Computed values

C<sub>16</sub>H<sub>28</sub>N<sub>2</sub>O<sub>2</sub>Hg (C2, monoclinic); r2SCAN+rVV10; volume 8.6 Å³ per atom
CrN<sub>5</sub>Nb<sub>3</sub>Zr (Imm2, orthorhombic); PBEsol; volume 10.4 Å³ per atom
Ce1 Ge3 Ir1 (I4mm, tetragonal); HSE06; volume 19.6 Å³ per atom
D019 MoCo3 (P63/mmc); r2SCAN (remark: doubtful); volume 11.4 Å³ per atom [expt.: volume 11.69 Å³/atom (diffraction)]
AgCl<sub>3</sub> (R-3m, rhombohedral); r2SCAN; volume 26.2 Å³ per atom
Mg6SeS2Te3 (P31m), +1% biaxial strain in the (0001) plane; r2SCAN; volume 28.7 Å³ per atom
AlB<sub>4</sub>CrMn<sub>2</sub> (Pmmm, orthorhombic); MACE-MPA-0 (machine-learned potential); volume 8.6 Å³ per atom
Fe<sub>6</sub>N<sub>2</sub>Si (P-31m, trigonal), at 15 gigapascals; MACE-MPA-0 (machine-learned potential); volume 10.0 Å³ per atom
LaMn<sub>12</sub> (I4/mmm, tetragonal); r2SCAN (remark: doubtful); volume 16.3 Å³ per atom
CdMg<sub>2</sub>Te<sub>4</sub>Zn (I-42m, tetragonal), -2% isotropic strain within the (001) plane; HSE06; volume 32.3 Å³ per atom
Mn<sub>4</sub>Pt<sub>3</sub> (R3, rhombohedral); HSE12s (remark: not the ground state; doubtful); volume 16.6 Å³ per atom
Mg2GeSe4 (Fd-3m); LC-ωPBE (remark: doubtful: the cell may not be fully relaxed); volume 22.1 Å³ per atom
Zr5Mn4Ru (P4/mmm); PBEsol; volume 15.9 Å³ per atom
Hg<sub>2</sub>RbSb<sub>2</sub>Tl (P-3m1, trigonal); r2SCANh; volume 34.8 Å³ per atom
As<sub>4</sub>GeIn<sub>2</sub>Zn (I-42m, tetragonal); HSE06; volume 25.4 Å³ per atom
lithium trisilicate (Pbcm, orthorhombic), under uniaxial strain of +1.6% in the [100] direction; r2SCAN+rVV10; volume 11.9 Å³ per atom [expt.: unstrained Li2Si3O7 (Pbcm): volume 11.95 Å³/atom (298 K, diffraction)]
TaNbInB (P-3m1); PBEsol; volume 16.0 Å³ per atom
AgCaMg<sub>2</sub>Si (I4mm, tetragonal); r2SCAN; volume 22.1 Å³ per atom
MoNiRuW (Pmm2, orthorhombic); r2SCAN; volume 13.9 Å³ per atom
CoGeV (F-43m, cubic); WC; volume 13.6 Å³ per atom
LaN<sub>2</sub>OTa (Fmmm, orthorhombic), +0.75% isotropic strain within the (001) plane; PBEsol; volume 13.1 Å³ per atom
Co5Ni3Pt2 (Amm2); EAM (force field); volume 11.5 Å³ per atom
Ir4Hg3Si (I4/mmm); r2SCAN+SOC; volume 16.0 Å³ per atom
C<sub>30</sub>H<sub>20</sub> (P-1, triclinic), at 1 gigapascals; r2SCAN+D4 (remark: doubtful: the cell isn't fully relaxed); volume 9.0 Å³ per atom
N<sub>4</sub>RuZr<sub>4</sub> (I4/m, tetragonal); PBEsol; volume 12.5 Å³ per atom
In<sub>3</sub>Sc<sub>4</sub>Te (Cmmm, orthorhombic); r2SCAN; volume 25.3 Å³ per atom
MnTe<sub>4</sub>Zr (P-3m1, trigonal); rev-vdW-DF2; volume 27.2 Å³ per atom
Ag4Al3 (I4mm), -1.2% biaxial strain in the (001) plane; PBEsol; volume 16.2 Å³ per atom
Au5Zn3 (P4/mmm), +1% biaxial strain in the (001) plane; r2SCAN+D4; volume 16.0 Å³ per atom
Ag2GeO3 (Cc); SevenNet-l3i5 (machine-learned potential); volume 15.7 Å³ per atom
CdK<sub>2</sub>Sb<sub>2</sub>Sr (P-4m2, tetragonal); r2SCAN; volume 37.0 Å³ per atom
AgPd (Fd-3m, cubic); vdW-DF3-opt2; volume 15.9 Å³ per atom